First-principles data

| compound | space group | system | functional | result | measured |
|---|---|---|---|---|---|
| cubic LaLuAl2O6 | Fm-3m | - | SevenNet-l3i5 (machine-learned potential) | Voigt–Reuss–Hill shear modulus 118.7 GPa; Hill Young's modulus E_H 297.1 GPa; elastic stiffness c11 324.3 GPa; elastic stiffness c12 137.3 GPa; elastic stiffness c44 139.2 GPa; Poisson's ratio ν_H in the Hill approximation 0.252 | - |
| trigonal WMoS2Se2 | P3m1 | +0.75% biaxial strain in the (0001) plane | GFN1-xTB (tight binding) | electron effective mass 0.91 m₀ | - |
| trigonal CsFeMo2O8 | P-3m1 | - | WC | net magnetic moment μ 0.42 μB per atom | - |
| trigonal MgCd2O3 | P3m1 | at 16 GPa | PBE | atomic volume 13.6 Å^3/atom | - |
| NaCl-type cesium hydride | - | - | PBE+D3(BJ) | atomic volume 32.2 Å^3/atom | volume = 32.40 Å³/atom (diffraction) |
| Pb3SO6 | P21/m | - | PBE0@PBE | calculated min. direct gap 4.575 eV | - |
| orthorhombic Sr2ZnP2 | Ibam | - | mBJ | electron effective mass 0.69 m₀ | - |
| cryolite-type Na3LuF6 | - | on the lattice of Na3ScF6 | r2SCAN | calculated min. direct gap 6.652 eV | - |
| orthorhombic Pd3AuCu4 | Pmm2 | - | PET-OMat-S (machine-learned potential) | atomic volume 14.0 Å^3/atom | - |
| cubic CoFe | Pm-3m | - | LDA | lattice parameter a 2.764 Å; ρ 9.021 g/cm^3; mean NN distance 2.394 Å | a = 2.85 Å (simple cubic), density = 8.2 g/cm³ (wairauite) |
| Cd2SeTe | P3m1 | - | PBE+D3+U | calculated E_g 0.22 eV | - |
| rhombohedral SnSi6C7 | R3m | -2.25% uniaxial strain along [0001] | PET-MAD-S 1.6+D3(BJ) (machine-learned potential) | strain energy 8.543 meV/atom; σ (uniaxial, tension positive) -11.14 GPa | - |
| ScSbSe3 | - | isolated sheet | r2SCAN | electron effective mass 0.26 m₀ | - |
| lanthanum dititanate pyrochlore | - | +3% biaxial strain in the (001) plane | MS2 | calculated min. direct gap 2.947 eV | unstrained La2Ti2O7 (monoclinic perovskite, P21): band gap = 3.8 eV |
| tetragonal CrMoO6 | P4/mmm | at 5 GPa | PBE+U | net magnetic moment μ 0.00 μB per atom | - |
| rhombohedral InAlSb2 | R3m | - | PBE+D3 | Debye temperature from elastic wave velocities 232.1 K | - |